Calculated properties

Q: What does r2SCAN+D4 give for monoclinic PCl₄ [Cm]?
A: The calculated smallest direct band-gap energy Eg,dir is 2.74 eV.

Task: estimate the HSEsol result for tetragonal KCuWS₄ [I4̄].
Answer: calculated smallest direct band-gap energy Eg,dir 2.90 eV, bandgap calculated with spin–orbit coupling (SOC) 2.26 eV, ρ 4.01 g/cc and energy above the lowest-energy combination of other phases 38 meV per atom

Task: estimate the r2SCAN result for YSbOI [R3m].
Answer: calculated smallest direct band-gap energy Eg,dir 1.34 eV

Task: estimate the r2SCAN result for orthorhombic Sm₂ZrS₅ [Pnma] (remark: 4f levels left out).
Answer: calculated smallest direct band-gap energy Eg,dir 1.41 eV

Q: What does HSE06 give for triclinic PdAu₂Cl₄ [P1̄]?
A: The calculated smallest direct band-gap energy Eg,dir is 2.46 eV.

Task: estimate the HSE06 result for Na2Mg3Cl8 [R-3m].
Answer: calculated smallest direct band-gap energy Eg,dir 6.73 eV

Task: estimate the HSE06 result for monoclinic TcP₂O₇ [C2/c].
Answer: calculated smallest direct band-gap energy Eg,dir 3.63 eV

In the lab, Sr2CaMoO6 (P21/c) shows a band gap of 2.7 eV (powder, diffuse reflectance).
Task: estimate the HSE06 result for orthorhombic Sr₂CaMoO₆ [Pmmn].
Answer: calculated smallest direct band-gap energy Eg,dir 3.51 eV

Q: What does r2SCAN give for orthorhombic LiCu₂O₂ [Pnma]?
A: The calculated smallest direct band-gap energy Eg,dir is 1.11 eV.

Q: What does HSE06 give for monoclinic Cs₃(OH)₃·2H₂O [Cm]?
A: The calculated smallest direct band-gap energy Eg,dir is 6.01 eV.

Q: What does HSE06 give for trigonal BaSrI₃ [P3m1]?
A: The calculated smallest direct band-gap energy Eg,dir is 0.94 eV.

Q: What does r2SCANh give for β-BaZn2As2 [I4/mmm]?
A: The calculated smallest direct band-gap energy Eg,dir is 0.98 eV and the ρ is 6.01 g/cc.